Computed values

We ran DFT (PBEsol) on Cd2GeS4 in I-42m and found that its volume is 24.5 Å³ per atom.
We ran r²SCAN+D4 on Br6 Sc1 Y1 in R3 and found that its density is 3.87 g/cm³ and its energy above competing phases is 4 meV/atom.
When B3 Ca5 F1 O9 in Cm is calculated with GW (G₀W₀@r²SCAN), the computed band gap is 7.32 eV.
When HfTe3 in P21/m is calculated with r²SCAN+rVV10, the highest plasma frequency of any direction is 5.76 eV and the mean plasma frequency within the layers is 4.39 eV.
We ran DFT (r2SCAN) on B4 Ir4 Ru1 Sr2 in Fmmm and found that its volume is 14.4 Å³ per atom.
When CaTi2N3 in P-3m1 is calculated with linear response in r²SCAN, the electron-phonon coupling λ is 0.81.
When Hf4 Mg1 N8 Sc3 in R-3m is calculated with DFT (r2SCAN), the net moment is 0.00 μB per atom.
We ran DFT (r2SCAN) on Al1 Ta1 in P4/mmm and found that its net moment is 0.00 μB per atom.
We ran hybrid DFT (HSE06) on Pt1 Se4 Zr1 in R-3m and found that its computed band gap is 0.66 eV.
We ran r²SCAN, for the best-conducting or the mean polarisation on Hg5 Mg6 in Ibam and found that its energy of the lowest plasmon for the best-conducting or the mean polarisation is 9.69 eV.
We ran DFT (r2SCAN) on Ge2 Li2 O5 in C2/m and found that its computed band gap is 4.36 eV.
We ran DFT (r2SCAN) on Ir3 Mg1 Si7 in R-3c and found that its net moment is 0.00 μB per atom.
We ran DFT (PBEsol) on La3PbH in Pm-3m and found that its volume is 25.5 Å³ per atom.
When Ba1 Cs2 F4 Hg2 in C2/m is calculated with the Bethe-Salpeter equation (on r²SCAN's bands), the binding energy of the lowest singlet exciton by the Bethe-Salpeter equation is 0.940 eV, the height of the first bright exciton above the lowest singlet is 0.000 meV, the separation of the lowest singlet from the first that isn't dark is 0.000 meV, the total oscillator strength of the first bright exciton is 5.32 per nm³, the best-polarised oscillator strength of the first bright exciton is 16.0 per nm³ and the height of the lowest singlet exciton above the lowest triplet is 428.7 meV.
When Pb1 Sb1 Tl2 in P4/nmm is calculated with PET-OMAD, quasi-harmonic to first order (on a structure that the potential relaxed and DFT didn't), the mean Grüneisen parameter at 300 K by a learned potential is 1.98.
We ran r²SCAN+rVV10 on HfSiTe in P4/nmm and found that its net moment is 0.00 μB per atom.
We ran DFT (r2SCAN) on Ga2 Sr1 Tl2 in I4/mmm and found that its highest vibration at Γ, without the longitudinal shift is 223 cm⁻¹, its lowest optical vibration is 45 cm⁻¹ and its frequency of Sr in step with its own copies is 68 cm⁻¹.
We ran r²SCAN, of the electrons alone, at long wavelengths on Cu1 In3 Ir2 S8 in Imm2 and found that its refractive index is 3.047 and its birefringence is 0.144.
When Be2 I1 Th2 in P63/mmc is calculated with DFT (r2SCAN), the density is 8.47 g/cm³, the energy above competing phases is 36 meV/atom, the cohesive energy is 4.56 eV/atom and the states at Fermi level is 0.30 per eV per atom.
When Ga1 N3 Sr3 in P63/m is calculated with a calculation of effective masses (r²SCAN on HSE06's structure, without spin-orbit coupling), the mean hole mass is 1.94 mₑ, the density-of-states mass of the electrons is 0.25 mₑ, the electron mass in the lightest direction is 0.20 mₑ, the electron mass in the heaviest direction is 0.43 mₑ, the electrons' distance to the next band at their edge is 1.48 eV and the density-of-states mass of the holes is 5.41 mₑ.
We ran hybrid DFT (HSE06) on Ba2In2O5 in Ima2 and found that its computed band gap is 2.19 eV. In the lab, Ba2In2O5 (Ima2) shows an optical gap of 2.94 eV (at an unstated temperature, by diffuse reflectance spectroscopy, on a polycrystal).
We ran DFT (r2SCAN) on Sc4O4(OH)3F in Pm and found that its volume is 10.6 Å³ per atom.
When ordered InI0.5Br0.5 in Pmma is calculated with optB86b-vdW, the net moment is 0.00 μB per atom.
When Be1 Ni2 Si1 in Fm-3m is calculated with DFT (r2SCAN), the resistivity at 300 K is 7.9 μΩ cm.